First-principles data

Ti5Os (space group Cmmm) | r2SCAN | volume 16.3 Å³/atom
LiGaMo2O8 (space group P-1) | r2SCAN | total magnetic moment per atom 0.00 μB per atom
collinsite (Ca2Mg(PO4)2·2H2O) | HSE06 | calculated bandgap energy 7.48 eV
1T-hafnium(IV) sulfide (space group P-3m1), neutral S-site vacancy, μ_S at the S-rich limit | r2SCAN+rVV10 | formation enthalpy 4.19 eV
YVO4 (space group I41/amd), (100) surface | r2SCAN | surface formation energy 0.64 J m⁻²
(1 1 0) BaRh3Si2 surface (space group Imma) | r2SCAN (remark: perhaps lowered by a distortion) | surface formation energy 1.43 J m⁻²
GaAl2P3 (space group Cc) | an optimally tuned hybrid (PBE-based, with a spin-orbit correction) | calculated difference between the minimum direct gap and the fundamental gap with the optimally tuned hybrid functional 0.37 eV
Ca2Zn5Si (space group Cmcm), (110) surface | r2SCAN | surface formation energy 1.07 J m⁻²
cubic sodium wolframate | r2SCAN+rVV10 | mass density 5.29 g/cm3 | energy above the convex hull of competing phases -73 meV per atom | cohesive energy of the solid 5.51 eV/atom
ordered InAs0.875P0.125 (space group F-43m), B interstitial defect | r2SCAN+rVV10 (remark: with the framework broken) | binding energy (BE) of one additional B atom -3.82 eV
Bi2Sn3Te6 (space group R-3m) | r2SCAN+rVV10 | elongation of the equilibrium crystal shape 1 | flatness of the crystal's equilibrium form 2.455 | dominant facet family's share of the equilibrium crystal shape (ECS) area 51 % | average surface energy γ_avg of the Wulff particle 0.28 J m⁻² | formation energy of a 5 nm nanoparticle -0.193 eV/atom | sphericity Ψ of the equilibrium particle shape 0.81
Y2AuZn16 (space group R3m) | r2SCAN | mass density 7.94 g/cm3 | energy above the convex hull of competing phases -4 meV per atom | cohesive energy of the solid 2.15 eV/atom | density of states at the Fermi energy 0.26 per eV per atom
ordered Mg0.4Zn0.6Se0.2S0.8 (space group I-4m2) | r2SCAN | volume 21.4 Å³/atom
Dy3Mn2Co7 (space group R-3m), (10-10) surface | r2SCAN | surface formation energy 1.83 J m⁻²
(0 0 1) La2WN3 surface (space group Immm) | r2SCAN | surface formation energy 0.95 J m⁻²
brannerite-type zinc metavanadate (space group C2/m) | r2SCAN+U | volume 11.1 Å³/atom [expt.: ZnV2O6 (C2): volume 11.07 Å³/atom (diffraction)]
B2 YMg (space group Pm-3m) | r2SCAN | formation energy -0.12 eV/atom [expt.: formation enthalpy -25.3 kJ/mol, or -0.131 eV per atom (by calorimetry)]
(1 0 0) NiCu8 surface (space group I4/mmm), NM calculation | r2SCAN | work function φ 4.47 eV
double perovskite Sr2CoTeO6 | r2SCAN | rigidity modulus 56 GPa | modulus of elasticity in tension 148 GPa
delafossite YCuO2 (space group R-3m) | r2SCAN | compression modulus 128 GPa
MoTeSe (space group Pnma), neutral Mo vacancy, Mo-rich | r2SCAN+rVV10 | formation enthalpy 4.79 eV
(1 1 0) La27RhPt17 surface (space group P1) | r2SCAN | surface formation energy 0.85 J m⁻²
MoSi (space group P4/nmm), (001) surface | PBEsol | surface formation energy 2.40 J m⁻²
La12Ga20O47S (space group P1) | HSE06 | formation energy -2.56 eV/atom
(1 0 0) MgPdAl surface (space group Imma) | r2SCAN | surface formation energy 1.42 J m⁻²
RbHf2Se6 (space group Immm) | r2SCAN | total magnetic moment per atom 0.00 μB per atom
Ca3Ni2As3 (space group Cmcm) | r2SCAN | calculated bandgap energy 0.00 eV
Hg8Cd3AuTe8S4 (space group Cm) | r2SCAN+rVV10 | compression modulus 47 GPa
Ir2Sn3 (space group P63/mmc), (10-10) surface | PBEsol | work function φ 4.38 eV
CaMg3Ag2 (space group P6/mmm), (10-10) surface | r2SCAN (remark: on the CaMg side of (10−10), nearest to Ca) | activation barrier Ea for dissociative adsorption of H2(g) calculated with the r2SCAN functional 0.142 eV | ETS for H2 dissociation in r2SCAN 0.14 eV
(21-30) NiAs-type palladium monotelluride surface | LDA | surface formation energy 0.73 J m⁻²
La3Ir2 (space group R-3), (10-11) surface | r2SCAN | surface formation energy 0.76 J m⁻²